First-principles data

We ran GGA-PBE on ZrNb2TiSi4 [Pmm2] (at 2.5 GPa) and found that its mean atomic volume is 15.9 Å³/atom.
When ordered LaPd2Ga1.5Al1.5 [P6/mmm, No. 191] (biaxial ε_∥ = +1%, (10-10) plane) is calculated with PET-OMat-S (machine-learned potential), the mean atomic volume is 19.0 Å³/atom.
We ran PW91 on yttrium antimonide [Fm-3m, No. 225] (keeping the YAs lattice) (remark: without LO-TO splitting) and found that its highest Γ-point phonon frequency is 221 cm-1.
When tetragonal PbTiO3 [P4mm] (+2.4% uniaxial strain along [001]) is calculated with SevenNet-l3i5 (machine-learned potential), the mean atomic volume is 14.4 Å³/atom. When unstrained PbTiO3 (P4mm) is measured, the volume is 12.68 Å³/atom (298 K, diffraction).